| Compound | Space group | Case | Functional | Result | experiment |
|---|---|---|---|---|---|
| Ba₆ZrO₈ | I4/mmm, #139 | - | HSE06 | calculated widest gap near the Fermi level 4.029 eV; calculated gap between filled and empty levels 4.029 eV | - |
| ordered ZnS₀.₁Te₀.₉ | P1, #1 | - | LC-ωPBE | calculated widest gap near the Fermi level 6.194 eV; calculated gap between filled and empty levels 6.194 eV | - |
| InGa2Al5P8 | Pm | - | r2SCANh | calculated widest gap near the Fermi level 2.356 eV; calculated gap between filled and empty levels 2.356 eV | - |
| MoO3-II | P21/m | Lu substituting for Mo, 1 in 8 | r2SCANh | calculated widest gap near the Fermi level 2.080 eV; calculated gap between filled and empty levels 2.080 eV; net spin moment of the cell 3 μB; largest spin moment on one atom 1.345 μB | undoped MoO3 (orthorhombic alpha-MoO3, Pnma): band gap 3.2 eV |